{"compound": "Ca6SnO8", "space_group": "Fm-3m", "system": "at 4.5 GPa", "method": "r²SCAN+D3(BJ)", "atomic volume [Å³ per atom]": 13.8}
{"compound": "Cs2ScInI4Br2", "space_group": "P-1", "method": "DFT (PBEsol)", "atomic volume [Å³ per atom]": 41.3}
{"compound": "LiNiTe2", "space_group": "R-3m", "method": "DFT (r2SCAN)", "atomic volume [Å³ per atom]": 21.6}
{"compound": "SrTiN2", "space_group": "I-42d", "method": "PET-OMat-S (machine-learned potential)", "atomic volume [Å³ per atom]": 16.0}
{"compound": "Zn2HfO4", "space_group": "C2/m", "system": "-0.5% biaxial strain in the (010) plane", "method": "DFT (PBEsol)", "atomic volume [Å³ per atom]": 12.6}
{"compound": "ordered Mg0.75Zn0.25Se", "space_group": "R-3m", "method": "DFT (r2SCAN)", "atomic volume [Å³ per atom]": 20.0}
{"compound": "Sn2SiC", "space_group": "P3m1", "system": "-1% uniaxial strain along [0001]", "method": "DFT (PBEsol)", "atomic volume [Å³ per atom]": 21.0}
{"compound": "ordered Ga0.75Al0.25N", "space_group": "P3m1", "method": "GFN1-xTB (tight binding)", "atomic volume [Å³ per atom]": 12.8}
{"compound": "ordered HfSi0.5Ge1.5N4", "space_group": "C2/m", "method": "DFT (PBEsol)", "atomic volume [Å³ per atom]": 10.9}
{"compound": "ScPdCuGe2", "space_group": "I-4m2", "system": "-2.4% biaxial strain in the (001) plane", "method": "SevenNet-l3i5 (machine-learned potential)", "atomic volume [Å³ per atom]": 16.3}
{"compound": "InGa3AsSb3", "space_group": "P3m1", "method": "DFT (PBEsol)", "atomic volume [Å³ per atom]": 28.5}
{"compound": "TaWGe2Si2", "space_group": "C2/m", "method": "DFT-LDA", "atomic volume [Å³ per atom]": 14.4}
{"compound": "RbCrS2", "space_group": "R3m", "system": "+2% biaxial strain in the (10-10) plane", "method": "PBEsol0", "atomic volume [Å³ per atom]": 21.4}
{"compound": "VW", "space_group": "Pm-3m", "method": "DFT-LDA", "atomic volume [Å³ per atom]": 13.8}
{"compound": "MgCd5Te6", "space_group": "Pm", "method": "MACE-MPA-0 (machine-learned potential)", "atomic volume [Å³ per atom]": 36.5}
{"compound": "Zr5W", "space_group": "C2/m", "method": "OFR2", "atomic volume [Å³ per atom]": 21.4}
{"compound": "ordered TiGe0.5Si1.5", "space_group": "P4/mmm", "method": "hybrid DFT (HSE06)", "atomic volume [Å³ per atom]": 14.5}
{"compound": "Ca3PBr3", "space_group": "Pm-3m", "method": "DFT-LDA", "atomic volume [Å³ per atom]": 26.5}
{"compound": "skippenite (Bi2Se2Te)", "space_group": "R-3m", "lab value": "volume 29.43 Å³/atom (diffraction)", "method": "HSE06+D3(BJ)", "atomic volume [Å³ per atom]": 28.9}
{"compound": "ordered Hg0.4Zn0.6S", "space_group": "R3m", "system": "+1% uniaxial strain along [11-20]", "method": "PBE0", "atomic volume [Å³ per atom]": 22.3}
{"compound": "In6NP2As3", "space_group": "P3m1", "method": "r²SCAN+D3(BJ)-ATM", "atomic volume [Å³ per atom]": 25.0}
{"compound": "ordered In0.5Ga0.5O", "space_group": "R-3m", "method": "DFT (PBEsol)", "atomic volume [Å³ per atom]": 12.7}
{"compound": "TaPt", "space_group": "Cmcm", "system": "-1.5% biaxial strain in the (010) plane", "method": "BEEF-vdW", "atomic volume [Å³ per atom]": 16.7}
{"compound": "LiPd2H", "space_group": "Fd-3m", "method": "DFT (r2SCAN)", "atomic volume [Å³ per atom]": 15.1}
{"compound": "MgMo2Si2", "space_group": "P4/mbm", "method": "hybrid DFT (HSE06)", "atomic volume [Å³ per atom]": 14.3}
{"compound": "Ca3PbF8", "space_group": "Pm-3m", "method": "optPBE-vdW", "atomic volume [Å³ per atom]": 15.0}
{"compound": "BaRhIrSn2", "space_group": "I-4m2", "method": "SG4", "atomic volume [Å³ per atom]": 23.2}
{"compound": "ordered Cd0.75Zn0.25Te", "space_group": "R3m", "method": "MACE-MPA-0 (machine-learned potential)", "atomic volume [Å³ per atom]": 35.0}
{"compound": "Ta2CSi", "space_group": "Pmc21", "method": "DFT (PBEsol)", "atomic volume [Å³ per atom]": 13.7}
{"compound": "LaYSn2", "space_group": "P4/mmm", "method": "PET-OMat-S (machine-learned potential)", "atomic volume [Å³ per atom]": 28.7}
{"compound": "ordered AlAs0.5Sb0.5", "space_group": "R3m", "system": "+2% uniaxial strain along [0001]", "method": "DFT (r2SCAN)", "atomic volume [Å³ per atom]": 26.4}
{"compound": "zircon LuVO4", "lab value": "volume 12.80 Å³/atom (298 K, diffraction)", "method": "DFT (r2SCAN)", "atomic volume [Å³ per atom]": 12.7}